Simulation summary

formula & symmetry & system & functional & remark & result & expt. \\
\hline
CoBr2 & - & sheet & DFT-PBE & - & electron affinity 5.71 eV & - \\
orthorhombic PtZrCaSrO6 & No. 47 & - & DFT-PBEsol & - & density 6.497 g/cm³; mean distance to the nearest neighbour 2.152 Å; lattice constant a 4.103 Å; lattice constant b 5.604 Å; lattice constant c 5.668 Å; mean distance from the Pt site to its 6 nearest neighbours 1.989 Å & - \\
w-aluminum nitride & - & +2% strain along the [11-20] axis, no transverse cell relaxation & DFT (LDA) & - & computed band gap 4.36 eV & unstrained AlN (wurtzite, P63mc): band gap 6.2 eV (300 K, direct) \\
monoclinic PtTiTe4 & No. 10 & - & DFT-PBE & doubtful: it includes the strain energy of another functional's geometry & formation energy -0.52 eV/atom & - \\
SnSeTe & - & isolated sheet & DFT-r2SCAN & doubtful: the gap is so narrow that the bands may be crossed or inverted & computed smallest direct gap 0.762 eV & - \\
TaW & Cmme & - & DFT-PBEsol & - & density of states within about 0.2 eV of the Fermi level 0.668 states/eV per atom; mean Fermi velocity 6.009 10⁵ m/s & - \\
monoclinic SnIn2Cd3O8 & No. 8 & - & DFT-PBEsol & - & lattice constant a 18.39 Å; lattice constant b 3.482 Å; lattice constant c 6.282 Å; density 6.763 g/cm³; mean distance to the nearest neighbour 2.108 Å; β of the conventional cell 96.65 ° & - \\
monoclinic TiHfS4 & No. 11 & - & DFT-PBEsol & doubtful & hole mass (harmonic mean over directions) 0.340 m_e & - \\
rhombohedral Co2La3 & No. 148 & - & PET-OMat-S (machine-learned potential) & - & lowest optical phonon at the zone centre (negative if imaginary) 33.18 cm⁻¹ & - \\
trigonal Sc2Ge2S5 & No. 164 & - & DFT-r2SCAN & - & mean electron effective mass 0.43 m_e & - \\
orthorhombic CoRu5NbTa & No. 71 & - & DFT-r2SCAN & - & density of states within about 0.2 eV of the Fermi level 1.058 states/eV per atom & - \\
monoclinic HgMg3F8 & No. 12 & - & DFT-HSE06 & - & computed band gap 5.40 eV & - \\
monoclinic AlSc5N6 & No. 12 & - & PET-MAD-S 1.6 (machine-learned potential) & - & shear modulus (Hill average) 167.4 GPa; Young's modulus (Hill average) 395.0 GPa; Poisson's ratio (Hill average) 0.180; longitudinal speed of sound in a polycrystal 9.985 km/s; transverse speed of sound in a polycrystal 6.239 km/s; elastic Debye temperature 925.5 K & - \\
trigonal PbSi3Ge4 & No. 156 & - & DFT-PBEsol & - & volume 23.5 Å³/atom & - \\
monoclinic VInLi4O6 & No. 8 & biaxially strained by +1% in the (001) plane & DFT-PBE & - & computed band gap 2.56 eV & - \\
orthorhombic TiZrSr2O6 & No. 25 & - & DFT-PBE & - & formation energy -3.18 eV/atom & - \\
SnSi3C4 & P-43m & -3.6% uniaxial strain along [111], other dimensions held & DFT-PBEsol & - & static dielectric constant 11.6 & - \\
IrCoNiSi6 & Imm2 & - & MS2 & - & density of states within about 0.2 eV of the Fermi level 0.240 states/eV per atom & - \\
monoclinic CsH2PO4 (cesium dihydrogen phosphate) & No. 4 & biaxially strained by -1.6% in the (001) plane & DFT-r2SCAN & - & lowest optical phonon at the zone centre (negative if imaginary) 44.70 cm⁻¹; mean electronic relative permittivity 2.341; long-wavelength refractive index (mean over directions) 1.530 & unstrained CsH2PO4 (P21/m): refractive index 1.508 (at 589 nm, least principal value, optical microscopy) \\
cubic strontium titanate & No. 221 & biaxially strained by +4.5% in the (001) plane & DFT (LDA) & - & volume 12.3 Å³/atom & unstrained SrTiO3 (Pm-3m): volume 11.91 Å³/atom (diffraction) \\
TaP & I41md & -2.4% uniaxial strain along [100], other dimensions held & DFT-PBEsol & - & energy relative to the unstrained cell 11.01 meV/atom; uniaxial stress, positive in tension -9.683 GPa & - \\
β-silicon nitride & No. 176 & - & DFT-PBE & - & formation energy -1.10 eV/atom & formation enthalpy -828 kJ/mol (powder, 298.15 K, fluorine combustion calorimetry) \\
Pb5C3Ge2 & P3m1 & - & DFT (LDA) & - & computed band gap 0.00 eV & - \\
orthorhombic Co11Ru & No. 25 & - & PW91 & doubtful: it includes the strain energy of another functional's geometry & formation energy 0.05 eV/atom & - \\